At the r2SCAN level, TiTaV2Ge2 in P4mm shows a lattice constant a of 3.573 Å, a lattice constant c of 7.069 Å, a density of 8.756 g/cm³ and a mean distance to the nearest neighbour of 2.575 Å.

At the r2SCAN level, CaMnRhP₂ in #119 shows a lattice constant a of 3.954 Å, a lattice constant c of 9.855 Å, a density of 5.601 g/cm³, a mean distance to the nearest neighbour of 2.445 Å and a mean distance from P to its 5 nearest neighbours of 2.355 Å.

At the HSE06 level, MgLa2HfO6 in R-3 shows a lattice constant a of 5.728 Å, a lattice constant c of 13.78 Å, a density of 7.338 g/cm³ and a mean distance to the nearest neighbour of 2.128 Å.

At the r2SCAN level, BaSrSTe in #160 shows a lattice constant a of 4.621 Å, a lattice constant c of 22.86 Å, a density of 4.532 g/cm³ and a mean distance to the nearest neighbour of 3.203 Å.

According to r2SCAN, TiTe in Pnma has a lattice constant a of 6.791 Å, a lattice constant b of 3.783 Å, a lattice constant c of 6.718 Å, a density of 6.753 g/cm³ and a mean distance to the nearest neighbour of 2.702 Å.

At the r2SCAN level, GeO2 in I-42d (remark: doubtful: two programs disagree under PBEsol) shows a lattice constant a of 5.054 Å.

At the r2SCAN level, SrCa₂As₂ in #164 shows a lattice constant a of 4.811 Å, a lattice constant c of 7.635 Å, a density of 3.447 g/cm³ and a mean distance to the nearest neighbour of 2.990 Å.

At the r2SCAN level, In₅PSb₄ in #160 shows a lattice constant a of 4.547 Å, a lattice constant c of 55.72 Å, a density of 5.453 g/cm³ and a mean distance to the nearest neighbour of 2.750 Å.

At the r2SCAN level, TlScF6 in R-3 (+2.4% uniaxial strain along [0001]) shows a lattice constant a of 5.273 Å, a lattice constant c of 15.07 Å, a density of 4.987 g/cm³, a mean distance to the nearest neighbour of 2.039 Å, a shortest distance from F to its first shell of neighbours of 2.021 Å and a longest distance from F to its first shell of neighbours of 2.167 Å.

At the r2SCAN level, MoPt₃ in #59 (-1.6% (100) biaxial strain) shows a lattice constant a of 4.629 Å, a lattice constant b of 5.393 Å, a lattice constant c of 4.778 Å, a density of 18.97 g/cm³, a mean distance to the nearest neighbour of 2.694 Å and a shortest distance from Pt to its first shell of neighbours of 2.691 Å.

At the HSE06 level, MgZnTe₂ in #122 (+0.5% (110) biaxial strain) shows a lattice constant a of 6.327 Å, a lattice constant c of 12.61 Å, a density of 4.540 g/cm³, a mean distance to the nearest neighbour of 2.704 Å, a shortest distance from Zn to its first shell of neighbours of 2.674 Å and a longest distance from Zn to its first shell of neighbours of 2.679 Å.

At the r2SCAN level, LaFeC in #129 shows a lattice constant a of 3.440 Å, a lattice constant c of 8.709 Å, a density of 6.665 g/cm³, a mean distance to the nearest neighbour of 2.261 Å and a mean distance from La to its 13 nearest neighbours of 3.129 Å.

At the r2SCAN+D3(BJ) level, In3Ga5Se5S3 in P3m1 shows a lattice constant a of 3.791 Å, a lattice constant c of 32.36 Å, a density of 4.881 g/cm³, a mean distance to the nearest neighbour of 2.476 Å, a shortest distance from Ga to its first shell of neighbours of 2.392 Å and a longest distance from Ga to its first shell of neighbours of 2.608 Å.

Measurements on GeTe (rhombohedral distorted rocksalt, R3m) at ambient pressure find a = 4.165, c = 10.67 Å (309 K, hexagonal setting, neutron powder diffraction). Measurements on GeTe (rhombohedral, R3m) at ambient pressure find a density of 6.19 g/cm³. At the r2SCAN level, alpha-germanium telluride (pressure: 1 GPa) shows a lattice constant a of 4.167 Å, a lattice constant c of 10.82 Å, a density of 6.129 g/cm³, a mean distance to the nearest neighbour of 2.809 Å, a shortest distance from Te to its first shell of neighbours of 2.809 Å and a longest distance from Te to its first shell of neighbours of 3.232 Å.

According to r2SCAN, GaAlB₂N₄ in #160 (pressure: 9 GPa) has a lattice constant a of 2.832 Å, a lattice constant c of 28.07 Å, a density of 4.455 g/cm³, a mean distance to the nearest neighbour of 1.649 Å, a shortest distance from N to its first shell of neighbours of 1.502 Å and a longest distance from N to its first shell of neighbours of 1.913 Å.

In the lab, BN (h-BN, P63/mmc) at ambient pressure shows a = 2.504, c = 6.66 Å (298 K, X-ray structural analysis). In the lab, BN (hexagonal, P63/mmc) at ambient pressure shows a density of 2.26 g/cm³ (polycrystal, pyrolytic BN, zero porosity). At the r2SCAN+rVV10 level, h-boron nitride (pressure: 2 GPa) shows a lattice constant a of 2.498 Å, a lattice constant c of 6.214 Å, a density of 2.454 g/cm³, a mean distance to the nearest neighbour of 1.442 Å, a shortest distance from N to its first shell of neighbours of 1.442 Å and a longest distance from N to its first shell of neighbours of 1.442 Å.

At the r2SCAN level, Sc₂S in #164 (under uniaxial strain of +2.4% in the [11̄00] direction) shows a lattice constant a of 3.600 Å, a lattice constant c of 5.711 Å, a density of 3.208 g/cm³, a mean distance to the nearest neighbour of 2.565 Å, a shortest distance from S to its first shell of neighbours of 2.565 Å and a longest distance from S to its first shell of neighbours of 2.576 Å.

According to HSE06, Rb₂TaSBr₅ in #107 has a lattice constant a of 7.466 Å, a lattice constant c of 11.02 Å, a density of 4.237 g/cm³ and a mean distance to the nearest neighbour of 2.764 Å.

As measured, unstrained CsPbBr3 (orthorhombic, Pnma) has a density of 4.86 g/cm³. According to HSE06, CsPbBr₃ (cesium lead bromide) in #167 (+3% (0001) biaxial strain) has a lattice constant a of 8.710 Å, a lattice constant c of 19.37 Å, a density of 4.539 g/cm³, a mean distance to the nearest neighbour of 3.191 Å, a shortest distance from Pb to its first shell of neighbours of 3.041 Å and a longest distance from Pb to its first shell of neighbours of 3.041 Å.

In experiments on unstrained SnSe2 (P-3m1), a = 3.81, c = 6.14 Å (single crystal). In experiments on unstrained SnSe2 (trigonal, P-3m1), the density is 6.01 g/cm³. According to r2SCAN+D3(BJ), 1T-tin diselenide in #164 (under uniaxial strain of +0.75% in the [11̄00] direction) has a lattice constant a of 3.845 Å, a lattice constant c of 6.212 Å, a density of 5.803 g/cm³, a mean distance to the nearest neighbour of 2.711 Å, a shortest distance from Sn to its first shell of neighbours of 2.711 Å and a longest distance from Sn to its first shell of neighbours of 2.722 Å.

At the PBEsol level, Mg2CdSe3 in Cc shows a lattice constant a of 7.326 Å, a lattice constant b of 12.69 Å, a lattice constant c of 7.337 Å, a density of 4.114 g/cm³, a mean distance to the nearest neighbour of 2.579 Å and a β of the conventional cell of 109.6 °.

At the r2SCAN level, Cu₂GeS₂Se in #44 (+1% (001) biaxial strain) shows a lattice constant a of 3.869 Å, a lattice constant b of 11.38 Å, a lattice constant c of 5.314 Å, a density of 4.869 g/cm³, a mean distance to the nearest neighbour of 2.286 Å and a shortest distance from Ge to its first shell of neighbours of 2.231 Å.

At the r2SCAN level, PbGeTe₄ in #97 (+0.5% (001) biaxial strain) shows a lattice constant a of 6.953 Å, a lattice constant c of 7.817 Å, a density of 6.945 g/cm³, a mean distance to the nearest neighbour of 2.961 Å, a shortest distance from Te to its first shell of neighbours of 2.783 Å and a longest distance from Te to its first shell of neighbours of 2.783 Å.

In experiments on Bi4O7 (P-1), a = 6.725, b = 6.995, c = 7.796 Å (295 K, synchrotron and neutron powder diffraction, on the paper's own axes). At the r2SCAN level, Bi4O7 in P-1 (-1% biaxial strain in the (001) plane) shows a lattice constant a of 6.700 Å, a lattice constant b of 6.940 Å, a lattice constant c of 7.850 Å, a density of 9.277 g/cm³, a mean distance to the nearest neighbour of 2.132 Å and a shortest distance from O to its first shell of neighbours of 2.055 Å.

At the HSE06+D3 level, PbBrI in R-3m (-2% biaxial strain in the (0001) plane) shows a lattice constant a of 4.449 Å, a lattice constant c of 41.81 Å, a density of 5.757 g/cm³, a mean distance to the nearest neighbour of 3.133 Å, a shortest distance from I to its first shell of neighbours of 3.217 Å and a longest distance from I to its first shell of neighbours of 3.217 Å.

According to r2SCAN, NbRu₂RhAl₂ in #99 has a lattice constant a of 3.062 Å, a lattice constant c of 9.092 Å, a density of 8.805 g/cm³ and a mean distance to the nearest neighbour of 2.607 Å.

At the r2SCAN level, RuRh₂Pt in #123 shows a lattice constant a of 2.695 Å, a lattice constant c of 7.732 Å, a density of 14.84 g/cm³ and a mean distance to the nearest neighbour of 2.661 Å.

Experiment gives unstrained Ta2GaC (MAX phase, P63/mmc) a = 3.1, c = 13.57 Å. Experiment gives unstrained Ta2GaC (P63/mmc) a density of 13.01 g/cm³ (X-ray diffraction). According to r2SCAN, Ta₂GaC MAX phase in #194 (-2.4% (0001) biaxial strain) has a lattice constant a of 3.032 Å, a lattice constant c of 13.86 Å, a density of 13.35 g/cm³, a mean distance to the nearest neighbour of 2.324 Å, a shortest distance from Ta to its first shell of neighbours of 2.163 Å and a longest distance from Ta to its first shell of neighbours of 2.163 Å.

Experiment gives unstrained MgSe (rock salt, Fm-3m) a density of 4.2 g/cm³. At the r2SCAN level, zincblende magnesium selenide (+1.2% (111) biaxial strain) shows a lattice constant a of 5.968 Å, a density of 3.227 g/cm³, a mean distance to the nearest neighbour of 2.575 Å, a shortest distance from Mg to its first shell of neighbours of 2.575 Å, a longest distance from Mg to its first shell of neighbours of 2.588 Å and a strain normal to the (111) plane of -0.911 %.

According to r2SCAN, MoSi2-type Au2Al in I4/mmm (-1% biaxial strain in the (001) plane) has a lattice constant a of 3.311 Å, a lattice constant c of 8.899 Å, a density of 14.33 g/cm³, a mean distance to the nearest neighbour of 2.718 Å, a shortest distance from Al to its first shell of neighbours of 2.718 Å and a longest distance from Al to its first shell of neighbours of 3.311 Å.

According to r2SCAN, Pb₂Sn₂HgS₅ in #8 has a lattice constant a of 7.349 Å, a lattice constant b of 4.201 Å, a lattice constant c of 16.77 Å, a density of 6.501 g/cm³, a mean distance to the nearest neighbour of 2.648 Å and a β of the conventional cell of 91.95 °.

At the r2SCAN level, Ta₅Ru in #65 shows a lattice constant a of 4.649 Å, a lattice constant b of 13.75 Å, a lattice constant c of 3.215 Å, a density of 16.25 g/cm³, a mean distance to the nearest neighbour of 2.774 Å and a shortest distance from Ru to its first shell of neighbours of 2.742 Å.